DFT results

[PET-OMat-S (machine-learned potential)] Ag3In [P-3m1], +2.4% biaxial strain in the (0001) plane: cell volume per atom = 20.0 Å^3/atom; vs measured: unstrained Ag3In (Pm-3m): volume 17.79 Å³/atom (diffraction)
[GGA-PBE] Lu2ScAl9 [P-3m1]: cell volume per atom = 18.0 Å^3/atom
[GGA-PBEsol] HfZrS4 [P-4m2]: cell volume per atom = 19.9 Å^3/atom
[PET-MAD-S 1.6 (machine-learned potential)] antifluorite Li2Te, +2.25% strain applied along the [001] axis: cell volume per atom = 23.1 Å^3/atom; vs measured: unstrained Li2Te (Fm-3m): volume 22.93 Å³/atom (diffraction)
[GGA-PBE] HfWO4 [P4/mmm]: cell volume per atom = 10.5 Å^3/atom
[rigid-ion Morse (force field)] Ti3GeO8 [Cmmm], under biaxial strain of -2.4% in the (010) plane: cell volume per atom = 9.8 Å^3/atom
[r²SCAN+D3(BJ)-ATM] Al2NP [R3m], -0.8% strain applied along the [1-100] axis: cell volume per atom = 14.8 Å^3/atom
[PET-OMat-S+D3(BJ) (machine-learned potential)] Li2PbTiO4 [I-4m2], at a pressure of 6 GPa: cell volume per atom = 11.8 Å^3/atom
[PET-OMat-S+D3(BJ) (machine-learned potential)] wurtzite GaN: cell volume per atom = 11.5 Å^3/atom; vs measured: volume 11.52 Å³/atom (diffraction)
[GGA-PBE] cubic CsSnBr3 [Pm-3m], +1% strain applied along the [110] axis: cell volume per atom = 41.4 Å^3/atom
[PBE+D4] rocksalt LaAs: cell volume per atom = 29.0 Å^3/atom; vs measured: volume 28.72 Å³/atom (diffraction)
[PET-OMat-S (machine-learned potential)] K2MoCl3Br3 [R3m], -0.75% strain applied along the [0001] axis: cell volume per atom = 30.9 Å^3/atom